Simulation summary

Crystal & Space group & Method & Volume per atom [Å3/atom] & experiment \\
\hline
LaTe & Pm-3m & PBE & 30.6 & LaTe (Fm-3m): volume = 33.32 Å³/atom (diffraction) \\